First-principles data

| Compound | Symmetry | Case | Functional | Remark | Result | experiment |
|---|---|---|---|---|---|---|
| Mg₃Mn₃Se₄Te₂ | P3m1 | +3% equibiaxial strain in (0001) | CHGNet 0.3.0+D3(BJ) (machine-learned potential) | not the ground state | cell volume per atom 27.3 Å³ per atom | - |
| B₃P₂Sb | P3m1 | - | PET-OMat-S (machine-learned potential) | - | mean κ_lat (T = 300 K) 113.3 W/mK; lattice thermal conductivity perpendicular to the c axis at 300 K 140.2 W/mK; lattice thermal conductivity κL along c at 300 K 59.56 W/mK; κl,avg (300 K, no isotope scattering) 127.4 W/mK | - |
| molybdenum trisulfide | Imma | +2% equibiaxial strain in (001) | hybrid DFT (HSE06) | - | computed band-gap energy 0.00 eV | - |
| FeRhCoSi | F4̄3m | uniaxial strain ∥ [001]: +2% | MACE-MPA-0 (machine-learned potential) | - | cell volume per atom 12.3 Å³ per atom | - |
| RbLiHgTe2 | I-4m2 | - | optPBE-vdW | - | hole effective mass (harmonic mean over directions) 0.194 mₑ | - |
| Sr₂Se₃ | I4₁md | - | DFT (LDA) | - | lowest ω_opt(Γ) (< 0 if imaginary) 13.61 cm-1 | - |
| krypton | P6₃/mmc | P = 3 GPa | ωB97X | - | computed band-gap energy 13.34 eV | Kr (solid, Fm-3m) at ambient pressure: band gap = 11.7 eV |
| tetragonal potassium azide | - | - | optPBE-vdW | - | computed direct gap Eg,dir 4.164 eV | - |
| orthorhombic copper germanium selenide | - | - | hybrid DFT (HSE06) | - | formation enthalpy -0.35 eV/atom | formation enthalpy = -173.9 kJ/mol (298 K, EMF) |
| Ti₂NiAl₃ | R3̄m | lattice fixed to that of Ti₂PdAl₃ | DFT (r2SCAN) | doubtful: a missing or small moment may come from starting with too little spin, or none; without LO-TO splitting | highest Γ-point phonon frequency 500 cm-1 | - |
| Rb2InBiI6 | R3 | at 3 GPa | DSH | - | computed band-gap energy 1.72 eV | - |
| Ge₂Si₃C₂ | R3m | P = 6 GPa | SCAN+rVV10 | - | density of states within about 0.4 eV of the Fermi energy 0.141 states/eV per atom | - |
| Al2At3 | I41/amd | - | DFT (LDA) | - | cell volume per atom 35.1 Å³ per atom | - |
| Sc₅Cr | Cmmm | - | PET-OMat-S (machine-learned potential) | not the ground state | Voigt–Reuss–Hill shear modulus 29.93 GPa; isotropic Young's modulus in the Voigt–Reuss–Hill (VRH) scheme 75.06 GPa; Poisson's ratio from the Hill-averaged bulk and shear moduli 0.254; aggregate compressional wave velocity VP 5.168 km/s; polycrystalline shear wave velocity 2.968 km/s; Debye temperature (elastic) 347.4 K | - |
| pseudocubic Si₃P₄ | P4̄3m | - | DFT (r2SCAN) | - | lattice parameter a 5.076 Å; crystallographic density Dx 2.643 g/cm3; mean nearest-neighbour (NN) spacing 2.271 Å | Si3P4 (P-43m): a = 5.04 Å (nanostructure, powder X-ray diffraction) |
| LaNi₂PN | Cmcm | - | DFT (LDA) | - | density of states within about 0.4 eV of the Fermi energy 0.660 states/eV per atom | - |